Calculated properties

With GGA-PBEsol, we obtain for rhombohedral InAlMgO4 in R3m, #160 a heat of formation of -2.50 eV atom⁻¹.
With GGA-PBEsol, we obtain for tetragonal MnFePd3Ni3 in P-4m2, #115 a heat of formation of -0.09 eV atom⁻¹.
Calculations on rhombohedral CdNiO2 in R-3m, #166 with GGA-PBE yield a heat of formation of -0.72 eV atom⁻¹.
With r2SCAN meta-GGA, we obtain for Ga3Al3P4As2 in Pmm2 a heat of formation of -0.59 eV atom⁻¹.
With PBE+U, we obtain for Sr3PtCrO6 in C2/c a heat of formation of -2.44 eV atom⁻¹.
Calculations on CsCuBr3 in P63/mmc with MACE-MPA-0 (machine-learned potential) yield a heat of formation of -1.04 eV atom⁻¹.
With GGA-PBE, we obtain for monoclinic Sc5GaN6 in C2/m, #12 a heat of formation of -1.64 eV atom⁻¹.
With GGA-PBE, we obtain for tetragonal Hf2TiSiO8 in I-4m2, #119 a heat of formation of -3.20 eV atom⁻¹.
With GGA-PBE, we obtain for tetragonal InTi2S4I in P4/mmm, #123 a heat of formation of -0.77 eV atom⁻¹.
With GGA-PBE, we obtain for monoclinic Hf2ZrGeO8 in C2/m, #12 a heat of formation of -2.79 eV atom⁻¹.
With r2SCAN meta-GGA, we obtain for hexagonal Hf6AlBSb in P-6, #174 (remark: doubtful: it includes the strain energy of another functional's geometry) a heat of formation of -0.50 eV atom⁻¹.
Calculations on cubic Na3AsSe4 in I-43m, #217 with PET-OMAD-S (machine-learned potential) yield a heat of formation of -0.67 eV atom⁻¹.
With PBE+D3(BJ), we obtain for CuSbSe2 in P4mm a heat of formation of -0.01 eV atom⁻¹. In the lab, CuSbSe2 (Pnma) shows a formation enthalpy of -98.5 kJ/mol (298 K, EMF).
With PET-MAD-S 1.6 (machine-learned potential), we obtain for monoclinic In4Al2P5Sb in Cm, #8 a heat of formation of -0.38 eV atom⁻¹.
Calculations on cubic MgCuAl4O8 in F-43m, #216 with GGA-PBE (remark: doubtful: it includes the strain energy of another functional's geometry) yield a heat of formation of -2.63 eV atom⁻¹.
With DFT-LDA, we obtain for Al2NP in R3m a heat of formation of -0.85 eV atom⁻¹.
Calculations on orthorhombic WTe3O12 in Pmm2, #25 with r2SCAN+rVV10 (remark: doubtful: it includes the strain energy of another functional's geometry) yield a heat of formation of -1.07 eV atom⁻¹.
With SevenNet-0 (machine-learned potential), we obtain for In2AlAs3 in P3m1 a heat of formation of -0.30 eV atom⁻¹.
Calculations on rhombohedral Pb2ZrTiO6 (PZT 50/50) in R3m, #160 with GGA-PBE (remark: doubtful: it includes the strain energy of another functional's geometry) yield a heat of formation of -2.37 eV atom⁻¹.
With GGA-PBEsol, we obtain for In5AlN6 in P31m a heat of formation of -0.23 eV atom⁻¹.
Calculations on rhombohedral RbZn2BO3F2 in R32, #155 with SevenNet-0 (machine-learned potential) (remark: doubtful: it relaxed to a cell whose proportions differ from the given one's by over 8%) yield a heat of formation of -2.21 eV atom⁻¹.
Calculations on Mg2CdZnO4 in P4/mmm with GGA-PBE yield a heat of formation of -1.93 eV atom⁻¹.
With DFT-LDA, we obtain for tetragonal Bi2O2Se (bismuth oxyselenide) in I4/mmm, #139 a heat of formation of -1.22 eV atom⁻¹. When it is measured, the formation enthalpy is -438 kJ/mol, or -0.907 eV per atom (give or take 0.035, at 298 K, from decomposition pressures).
With PET-MAD-S 1.6 (machine-learned potential), we obtain for tetragonal InGaAl2Sb4 in P-4m2, #115 a heat of formation of -0.24 eV atom⁻¹.
Calculations on orthorhombic In2PCl in Pmn21, #31 with GGA-PBE yield a heat of formation of -0.40 eV atom⁻¹.
Calculations on Ca2HfSnO6 in C2/m with DFT-LDA yield a heat of formation of -3.14 eV atom⁻¹.
With SevenNet-l3i5+D3(BJ) (machine-learned potential), we obtain for triclinic Hf3ZrO8 in P1, #1 a heat of formation of -3.57 eV atom⁻¹.
Calculations on hexagonal TaNb2N3 in P-6m2, #187 with GGA-PBE yield a heat of formation of -1.36 eV atom⁻¹.
Calculations on monoclinic ScGaSi2O7 in C2, #5 with GGA-PBE yield a heat of formation of -2.66 eV atom⁻¹.
Calculations on rhombohedral Sc4InN5 in R-3m, #166 with rSCAN (remark: doubtful: it includes the strain energy of another functional's geometry) yield a heat of formation of -1.75 eV atom⁻¹.
With GGA-PBEsol, we obtain for hexagonal RuTiSn in P63/mmc, #194 (remark: doubtful: it includes the strain energy of another functional's geometry) a heat of formation of -0.38 eV atom⁻¹.
Calculations on tetragonal TiVHg in I4mm, #107 with PET-OMat-S (machine-learned potential) yield a heat of formation of 0.15 eV atom⁻¹.